Calculations on Sb substituting for S in MgHgS2 in R-3m (1 in 14) with HSE (remark: doubtful: it includes the strain energy of another functional's geometry) yield a ΔE_sub of 2.83 eV.
Calculations on a neutral Pt vacancy (next to 8 Al and 2 Cu) in IrPt2CuAl8 in C222 (36-atom cell, from the pure elements) with r2SCAN+SOC (remark: doubtful: it includes the strain energy of another functional's geometry) yield a defect formation energy of 2.83 eV.
Calculations on the (100) surface of TaGeSb in P4/nmm (5.6 Å film) with r²SCAN yield an electronic density of states near the Fermi level (within about 0.2 eV) of 0.828 states/eV per atom.
With GGA-PBEsol, we obtain for gallium on the germanium site (site 2 of 2) in monoclinic Ge2Si3C3 in #6 (sublattice concentration 1/8) a ΔE_sub of -0.96 eV.
With HSE, we obtain for rhombohedral MgLa2HfO6 in #148 a unit-cell edge length a of 5.728 Å, a unit cell dimension c of 13.78 Å, a density of 7.338 g/cc, a nearest-neighbor distance averaged over all atoms of 2.128 Å and a smallest interatomic separation of 2.068 Å.
Calculations on a neutral Nb vacancy in VNbO4 in P-6m2 (24-atom cell) with LDA yield an electronic density of states near the Fermi level (within about 0.4 eV) of 0.521 states/eV per atom, a spin polarization around the Fermi energy of -7.88 %, a total magnetization of the cell of 2.184 μB and a highest spin moment of any atom of 0.544 μB.
With r²SCAN, we obtain for cubic cerium monoantimonide in #225 a net spin moment of 0.49 μB/atom. Experimentally, it has a saturation moment per atom of 1 μB (field-aligned paramagnetic phase above the 1/3 plateau, single crystal, SQUID magnetometry).
Calculations on tetragonal Ba2Sn2S5O in #139 with SevenNet-l3i5 (machine-learned potential) yield an enthalpy of formation of -1.13 eV/atom.
With GGA-PBEsol, we obtain for tetragonal TiAgAl2 in #99 an electronic density of states near the Fermi level (within about 0.2 eV) of 0.558 states/eV per atom, a mean Fermi speed of 3.840 10⁵ m/s, a G_H of 33.69 GPa, a Young's modulus (Voigt–Reuss–Hill average) of 91.55 GPa, an elastic stiffness coefficient c11 of 153.3 GPa and an elastic stiffness coefficient c12 of 76.52 GPa.
With HSE, we obtain for selenium on the sulfur site (site 1 of 3) in a sheet of InAlS3 (sublattice concentration 1/24) a calculated largest gap near E_F of 3.091 eV and a calculated energy gap between occupied and unoccupied states of 3.091 eV.
Calculations on cubic FeCoNi6 in #225 with GAM yield an enthalpy of formation of -0.05 eV/atom.
Calculations on orthorhombic BaAu2VSe4 in #23 with BEEF-vdW yield a net spin moment of 0.12 μB/atom.
Calculations on neutral silver on the rubidium site in orthorhombic RbKAgP in #38 (supercell size: 32 atoms, reference: pure elements) with r2SCAN+D3(BJ)-ATM yield a defect formation energy of 1.47 eV.
With rMS-RPBEl, we obtain for a neutral native tungsten interstitial in trigonal Ta2NbWC2 in #156 (cell size N_atoms = 24) an electronic density of states near the Fermi level (within about 0.4 eV) of 0.408 states/eV per atom.
Calculations on Ag4Cu5 in P-1 with HSE yield a calculated E_g of 0.00 eV.
Calculations on the (100) surface of tetragonal LaInO in #129 (10.1 Å thick) with HSE yield an electronic density of states near the Fermi level (within about 0.2 eV) of 0.172 states/eV per atom.
With HSE, we obtain for the (110) surface of monoclinic La2PdNiCu in #11 (14.1 Å thick) a work function φ of 2.78 eV.
With GGA-PBEsol, we obtain for La substituting for Sc in Sc2TiRh5B2 in P4/mbm (1 in 8) an electronic density of states near the Fermi level (within about 0.4 eV) of 0.339 states/eV per atom.
Calculations on nitrogen on the oxygen site (3-fold site) in hexagonal NaLa2C3O9F in #187 (sublattice concentration 1/27) with LDA yield a total magnetization of the cell of 1 μB and a highest spin moment of any atom of 0.829 μB.
With LC-ωPBE+SOC, we obtain for a neutral sulfur vacancy (site 3 of 3) in triclinic BaCu2GeS3Se in #1 (cell size N_atoms = 32) a calculated largest gap near E_F of 6.514 eV and a calculated energy gap between occupied and unoccupied states of 6.514 eV.
With r2SCAN+D4, we obtain for tetragonal CuIn2AsSe2 in #119 a V/N of 25.6 Å3/atom.
With GGA-PBEsol, we obtain for neutral nickel on the zinc site (site 5 of 5) in tetragonal Y2NiZn7 in #115 (supercell size: 30 atoms, reference: pure elements) a defect formation energy of -0.03 eV.
Calculations on a neutral O interstitial in Al3BN2P2 in P3m1 (32-atom cell) with vdW-DF-cx yield an electronic density of states near the Fermi level (within about 0.4 eV) of 0.078 states/eV per atom.
With HISS, we obtain for a neutral nitrogen vacancy (site 4 of 6) in orthorhombic Zr2Ti3NbN6 in #25 (cell size N_atoms = 48) an electronic density of states near the Fermi level (within about 0.4 eV) of 0.300 states/eV per atom.
Calculations on the (100) surface of NbNi2Al5 in I4/mmm (9.8 Å film) with r²SCAN (remark: doubtful) yield an electronic density of states near the Fermi level (within about 0.2 eV) of 0.324 states/eV per atom.
Calculations on lanthanum on the barium site in orthorhombic BaPbSn2O6 in #25 (sublattice concentration 1/4) with r²SCAN yield a unit-cell edge length a of 4.140 Å, a lattice parameter b of 8.252 Å, a unit cell dimension c of 4.138 Å, an average distance from the impurity site to the 12 nearest atoms of 2.786 Å and a relative change in volume per atom of 1.508 %.
Calculations on a neutral Cu vacancy (site 2 of 2) in SrNiCu2 in R3m (32-atom cell) with r²SCAN yield a mean outward displacement of first-shell atoms from the defect site of -0.002 Å and a largest displacement of a host atom of 0.207 Å.
Calculations on nitrogen on the carbon site (site 4 of 4) in trigonal ordered Ta1.75Nb0.25C in #156 (sublattice concentration 1/16) with r2SCAN+SOC (remark: doubtful) yield a ΔE_sub of -0.74 eV.
Calculations on titanium on the indium site in tetragonal Ag2InBSe4 in #82 (sublattice concentration 1/4) with GGA-PBEsol yield a ΔE_sub of -0.72 eV.
Calculations on F substituting for O (3-fold site) in CoSO4 in Pnma (1 in 32) with r²SCAN (remark: not the ground state) yield a calculated largest gap near E_F of 1.403 eV and a calculated energy gap between occupied and unoccupied states of 0.000 eV.
Calculations on the (100) surface of tetragonal U2Co2In in #127 (3.7 Å thick) with GGA-PBEsol yield a calculated E_g of 0.00 eV.
With r2SCAN+D3(BJ)-ATM+SOC, we obtain for LaIrRhAs2 in P4/nmm an electronic density of states near the Fermi level (within about 0.2 eV) of 0.673 states/eV per atom.